cadmium selenide (101) (P42/mnm), t_film = 11.2 Å by MACE-MPA-0 (machine-learned potential) -> specific surface energy 0.27 J/m^2
W3B2 (P4/mbm) by r2SCAN+SOC -> density of states N(E) averaged over approximately EF ± 0.4 eV 0.415 states/eV per atom
RhPt (P4/nmm), (101) surface, 10.2 Å film by DFT-PBEsol -> specific surface energy 2.45 J/m^2
KO (Cmce), (110) surface, 9.6 Å film by r2SCAN+D3(BJ)-ATM -> calculated lowest direct band-gap energy E_dir 1.948 eV
Cu3PSe4 (Pmn21), Bi substituting for P, 1 in 4 by DFT-HSE06 (remark: doubtful) -> calculated width of the largest electronic gap close to EF 0.646 eV; vs observed: undoped Cu3PSe4 (Pmn21): band gap 1.35 eV (optical band gap)
RuNiAl (Cmcm) by DFT-PBEsol -> lattice parameter a 3.591 Å, b-axis length 11.09 Å, c-axis length 3.779 Å, mass density 8.243 g/cc, average nearest-neighbor distance 2.563 Å, minimum atomic pair distance r_min 2.558 Å
Ni2AuCu8 (001) (C2/m), t_film = 16.5 Å by DFT-r2SCAN -> density of states N(E) averaged over approximately EF ± 0.2 eV 0.447 states/eV per atom
gillardite (H6Cu3NiO6Cl2), neutral missing Cu atom (VCu), 36-atom supercell by GW (G0W0 from r2SCAN) (remark: doubtful) -> calculated width of the largest electronic gap close to EF 2.102 eV, calculated highest occupied to lowest unoccupied eigenvalue gap 2.102 eV
MoAl (100) (P4/nmm), t_film = 8.0 Å by r2SCAN+SOC -> specific surface energy 2.73 J/m^2
TaWV2S8 (P3m1), neutral W-on-vanadium antisite (W_V) (site 2 of 2), 36-atom cell, μi = μi(pure element) by PET-OMat-S (machine-learned potential) (remark: doubtful: it includes the strain energy of another functional's geometry) -> E_f 0.20 eV
Sc3Pt2Al (C2/m), Cd substituting for Al (CdAl), sublattice concentration 1/6 by PET-MAD-S 1.6 (machine-learned potential) -> ΔE_sub 0.56 eV
lead chloride, (001)-oriented slab, ≈9-Å-thick layer by HSE06@PBE -> calculated lowest direct band-gap energy E_dir 4.788 eV
CrFeCo2 (I-4m2) by DFT-PBEsol (remark: doubtful) -> elastic modulus C12 173.8 GPa, elastic modulus C13 140.8 GPa, elastic modulus C33 289.3 GPa, elastic modulus C44 186.6 GPa, max. atomic spin moment ms 1.832 μ_B, Poisson's ratio (Hill) 0.228
Ta2Nb2Mn (110) (I4/mmm), t_film = 8.9 Å by vdW-DF-cx (remark: doubtful: it includes the strain energy of another functional's geometry) -> specific surface energy 2.85 J/m^2
Ba2Pt5Au5 (Pmmm), Sr substituting for Ba (next to 6 Au and 12 Pt), 1 in 4 by DFT-r2SCAN -> lattice parameter a 4.489 Å, b-axis length 5.589 Å, c-axis length 9.776 Å, average of the 18 shortest interatomic distances from the doping site 3.438 Å, per-atom volume change ΔV/V0 -0.845 %
YRhZn4 (F-43m), Hf substituting for Y (HfY), sublattice concentration 1/4 by DFT-PBEsol -> calculated highest occupied to lowest unoccupied eigenvalue gap 0.000 eV
Y3Fe4Ga4 (001) (I-43m), t_film = 7.3 Å by HSE12 -> calculated VBM–CBM gap 0.00 eV
Cu3Nb2O8 (P-1), B substituting for Cu (site 1 of 2), 1 in 6 by PBEsol0 (remark: not the ground state) -> calculated highest occupied to lowest unoccupied eigenvalue gap 1.884 eV, net spin magnetic moment per cell 4 μ_B, max. atomic spin moment ms 0.756 μ_B
Ca4PtAu, (001) film, about 11 Å thick (on the ordered crystal's own axes), with Eu for the outermost Ca by DFT-r2SCAN -> work function 2.74 eV
MoAl4 (I4/m) by DFT-PBEsol (remark: without LO-TO splitting) -> top zone-centre optical mode 376 cm^-1
TiGa2F8 (C2/m), Ge substituting for Ga, 1 in 6 by DFT-r2SCAN -> ΔE_sub 1.57 eV
TlGeSbBr6 (P312), neutral Br vacancy, 27-atom cell by DFT-PBEsol -> avg. 1NN radial relaxation around the defect (+ outward, − inward) -0.234 Å, maximum host-atom displacement 0.398 Å
Ti3AgTe6 (10-10) (R-3), t_film = 7.6 Å by HSE12s -> work function 4.76 eV
chalcopyrite CuBSe2 (110), t_film = 7.4 Å by r2SCAN+D3(BJ)-ATM -> CBM depth below vacuum 3.92 eV